## TiO2 (Ibam)
DFT-PBEsol results
remark: without LO-TO splitting
highest-frequency Γ mode without LO–TO splitting: 971 cm⁻¹
observed: TiO2 (rutile, P42/mnm): highest zone-centre phonon 826 cm⁻¹ (Raman)

## BaSrGe2O6 (Fm-3m)
rigid-ion Morse (force field) results
remark: without LO-TO splitting
highest-frequency Γ mode without LO–TO splitting: 842 cm⁻¹

## CrGe2 (P6222)
DFT-PBEsol results
remark: without LO-TO splitting
highest-frequency Γ mode without LO–TO splitting: 289 cm⁻¹

## MnCo2In (Fm-3m)
DFT-PBEsol results
remark: without LO-TO splitting
highest-frequency Γ mode without LO–TO splitting: 249 cm⁻¹

## Sn2SiS2Se4 (P3m1), under 2 GPa
PET-OMat-S+D3(BJ) (machine-learned potential) results
remark: without LO-TO splitting
highest-frequency Γ mode without LO–TO splitting: 443 cm⁻¹

## RbAu (Fm-3m)
LC-ωPBE results
remark: without LO-TO splitting
highest-frequency Γ mode without LO–TO splitting: 62 cm⁻¹

## In2GaAl3Sb6 (P3m1)
DFT-r2SCAN results
remark: without LO-TO splitting
highest-frequency Γ mode without LO–TO splitting: 324 cm⁻¹

## Ga3AlPN3 (Pm), +1.6% axial strain in the [100] direction
DFT-r2SCAN results
remark: without LO-TO splitting
highest-frequency Γ mode without LO–TO splitting: 626 cm⁻¹

## Sr2Au3Ge (R-3m)
DFT-r2SCAN results
remark: without LO-TO splitting
highest-frequency Γ mode without LO–TO splitting: 148 cm⁻¹

## LiVCoAl (F-43m)
DFT-r2SCAN results
remark: without LO-TO splitting
highest-frequency Γ mode without LO–TO splitting: 537 cm⁻¹

## RbScO2 (I-42d)
DFT-PBEsol results
remark: without LO-TO splitting
highest-frequency Γ mode without LO–TO splitting: 728 cm⁻¹

## MgIn2Se2Te2 (P1)
PET-OMat-S (machine-learned potential) results
remark: without LO-TO splitting
highest-frequency Γ mode without LO–TO splitting: 266 cm⁻¹

## Be2CdZnS4 (P3m1)
GAM results
remark: without LO-TO splitting
highest-frequency Γ mode without LO–TO splitting: 584 cm⁻¹

## Zr2TiSe3Te3 (P3m1)
DFT (LDA) results
remark: without LO-TO splitting
highest-frequency Γ mode without LO–TO splitting: 272 cm⁻¹

## MgTaCo2 (P4/mmm), -0.8% biaxial strain in the (001) plane
DFT-PBEsol results
remark: without LO-TO splitting
highest-frequency Γ mode without LO–TO splitting: 309 cm⁻¹

## AuMg3Zn2 (Amm2)
DFT-HSE06 results
remark: without LO-TO splitting
highest-frequency Γ mode without LO–TO splitting: 294 cm⁻¹

## Pb3CdTe4 (Cmmm)
PET-MAD-S 1.6 (machine-learned potential) results
remark: without LO-TO splitting
highest-frequency Γ mode without LO–TO splitting: 117 cm⁻¹

## SrInSn (P63mc), on the lattice of SrHgSn
PET-OMat-S (machine-learned potential) results
remark: without LO-TO splitting
highest-frequency Γ mode without LO–TO splitting: 147 cm⁻¹

## hcp Pd (P63/mmc)
vdW-DF3-opt1 results
remark: without LO-TO splitting
highest-frequency Γ mode without LO–TO splitting: 223 cm⁻¹

## Zn2La2CuAgP4 (Cm)
DFT-r2SCAN results
remark: without LO-TO splitting
highest-frequency Γ mode without LO–TO splitting: 324 cm⁻¹

## Hg4SSe2Te (C2/m)
DFT-HSE06 results
remark: without LO-TO splitting
highest-frequency Γ mode without LO–TO splitting: 180 cm⁻¹

## Mg2Pb2SSe3 (P3m1)
DFT-HSE06 results
remark: without LO-TO splitting
highest-frequency Γ mode without LO–TO splitting: 331 cm⁻¹

## HfTi4S10 (C2/m)
rVV10 results
remark: without LO-TO splitting
highest-frequency Γ mode without LO–TO splitting: 350 cm⁻¹

## Ta2GaC MAX phase (P63/mmc)
HSEsol results
remark: without LO-TO splitting
highest-frequency Γ mode without LO–TO splitting: 706 cm⁻¹